Calculated properties

Y2Sc8AlGaN12 in No. 8 was studied in PET-OMat-S+D3(BJ) (machine-learned potential), where its average volume per atom equals 11.3 A^3/atom. Ti4Nb4Zn in I4/mmm was studied in r²SCAN+rVV10, where its average volume per atom equals 16.8 A^3/atom. HfZrTaSe6 (hafnium zirconium tantalum selenide) in No. 146 was studied in rev-vdW-DF2, where its average volume per atom equals 23.7 A^3/atom. zirconium monotelluride (ZrTe) in No. 129 was studied in vdW-DF3-opt2, where its average volume per atom equals 24.7 A^3/atom. In experiments on ZrTe (P-6m2), the volume is 23.63 Å³/atom (diffraction). LaRuIrGa2 intermetallic in No. 119 was studied in MACE-MPA-0 (machine-learned potential), where its average volume per atom equals 19.4 A^3/atom. Within LDA, ZnHgGe2P2As2 in P1 is found to have an average volume per atom of 22.2 A^3/atom. Within r2SCAN, Yb2H2BrCl in No. 99 is found to have an average volume per atom of 17.9 A^3/atom. Within MACE-MPA-0 (machine-learned potential), AuAg intermetallic in No. 51 is found to have an average volume per atom of 18.0 A^3/atom. CrMn2Si (chromium manganese silicide) in No. 123 was studied in MACE-MPA-0 (machine-learned potential), where its average volume per atom equals 11.0 A^3/atom. Within r²SCAN+rVV10, NiB in Pnma is found to have an average volume per atom of 7.9 A^3/atom. In experiments on NiB (Cmcm), the volume is 8.02 Å³/atom (diffraction). Within r2SCAN, Co2B in I4/mcm is found to have an average volume per atom of 8.6 A^3/atom. Experiment gives Co2B (I4/mcm) a volume of 8.85 Å³/atom (diffraction). Within MACE-MPA-0 (machine-learned potential), lanthanum lutetium oxide (LaLuO3) in No. 148 is found to have an average volume per atom of 15.5 A^3/atom.